O6Sr2TiZr (I4/m)
functional: PBE
E − E(P4/mmm): -28.57 meV atom⁻¹

Mg4S2SeTe (Imma), ordered Imma structure with 62% unlike-atom pairs
functional: HSE06@PBE
calculated bandgap: 1.52 eV

PtSe2, sheet, +2% biaxial strain in its plane
functional: SevenNet-0 (machine-learned potential)
strain energy per atom: 3.248 meV atom⁻¹
average in-plane stress (tensile positive): 0.647 N/m

Ba2O9SrTi3 (P4mm)
functional: PBEsol
cell length a: 3.945 Å
c-axis length: 12.02 Å
D_calc: 5.767 g/cm3
average nearest-neighbour interatomic distance: 2.083 Å
d_min(Ti–first shell): 1.825 Å
longest Ti–X distance (X = first-shell neighbor): 2.201 Å

As2B4NP (Pmm2)
functional: PBE+D3(BJ)
unit-cell edge length b: 6.905 Å
D_calc: 3.351 g/cm3
average nearest-neighbour interatomic distance: 1.727 Å

antifluorite Li2O, biaxial ε_∥ = +3.6%, (001) plane
functional: SevenNet-l3i5 (machine-learned potential)
softest optical mode frequency at q = 0 (negative if unstable): 314.0 cm^-1

AlC2LuSn (P-4m2)
functional: PBE
density of states within about 0.2 eV of the Fermi energy: 0.490 states/eV per atom

CaBe2Ge2 (P4/nmm)
functional: LDA
cell length a: 3.943 Å
c-axis length: 9.659 Å
D_calc: 4.497 g/cm3
average nearest-neighbour interatomic distance: 2.439 Å
lab value: a = 4.02, c = 9.92 Å (diffraction), density 4.21 g/cm³ (CaBe2Ge2 type, X-ray diffraction)

EuPdSn (Pnma)
functional: PBE+U
magnetization M: 2.39 μ_B/atom

AlGeY (Cmcm)
functional: PBE
cell length a: 4.070 Å
unit-cell edge length b: 10.46 Å
c-axis length: 5.782 Å
D_calc: 5.086 g/cm3
average nearest-neighbour interatomic distance: 2.805 Å
lab value: a = 4.05, b = 10.44, c = 5.765 Å (diffraction, on the paper's own axes)

SmO (Fm-3m)
functional: PBEsol
stiffness matrix element C12: 51.69 GPa
stiffness matrix element C44: 59.28 GPa
largest on-site spin moment: 5.479 Bohr magnetons

Br4ClNa5 (I4/mmm)
functional: SevenNet-l3i5 (machine-learned potential)
average volume per atom: 26.7 Å³ per atom

cubic InN
functional: PBE
modulus of rigidity (Hill average): 51.32 GPa
Hill Young's modulus E_H: 134.7 GPa
total energy per atom referenced to the wurtzite (B4) structure: 9.95 meV atom⁻¹
Poisson's ratio (Hill): 0.313
hardness (Vickers, empirical estimate): 7.749 GPa
longitudinal wave velocity of the polycrystalline aggregate: 5.361 km/s
lab value: InN (P63mc): Vickers hardness 11.2 GPa

CoRuSi4 (R-3m)
functional: PW91
calculated bandgap: 0.00 eV

NbSi8W3 (Cmmm), -1% axial strain in the [010] direction
functional: PBEsol
calculated bandgap: 0.00 eV

AlGa2In3P6 (Cm), -1% axial strain in the [100] direction
functional: PET-MAD-S 1.6+D3(BJ) (machine-learned potential)
strain energy per atom: 0.885 meV atom⁻¹
applied uniaxial stress (σ > 0 for tension): -1.251 GPa